Calculated properties

When potassium hexachloroniobate(V) (F-43m) is calculated with PBE+D3(BJ), the static dielectric constant is 7.1. When Ge2SSe (R-3m) is calculated with DFT (PBE), the formation energy is -0.22 eV/atom. We ran r2SCAN meta-GGA on L21 AuAgZn2 and found that its density of states within about 0.2 eV of the Fermi level is 0.227 states/eV per atom, its mean Fermi velocity is 14.88 10⁵ m/s, its shear modulus (Hill average) is 26.30 GPa, its Young's modulus (Hill average) is 73.69 GPa, its elastic constant C11 is 132.3 GPa and its elastic constant C12 is 119.4 GPa. When HgZnS2 (P3m1) (on the lattice of HgZnSe2) is calculated with SevenNet-l3i5 (machine-learned potential) (remark: without LO-TO splitting), the highest zone-center phonon is 246 cm-1. When HfSi7C8 (P3m1) is calculated with DFT (PBE), the formation energy is -0.19 eV/atom. We ran GFN1-xTB (tight binding) on WZ indium arsenide ((0001)-plane biaxial strain: +1%) and found that its volume is 28.4 Å³/atom. In experiments on unstrained InAs (F-43m), the volume is 27.79 Å³/atom (diffraction). When an isolated sheet of vanadium ditelluride is calculated with revPBE (remark: doubtful), the work function is 4.77 eV. When Ca3In (Fm-3m) (ε_biax = +1.5% in the (111) plane, all other strains zero) is calculated with CHGNet 0.3.0 (machine-learned potential), the lowest optical phonon at the zone centre (negative if imaginary) is 63.04 cm⁻¹.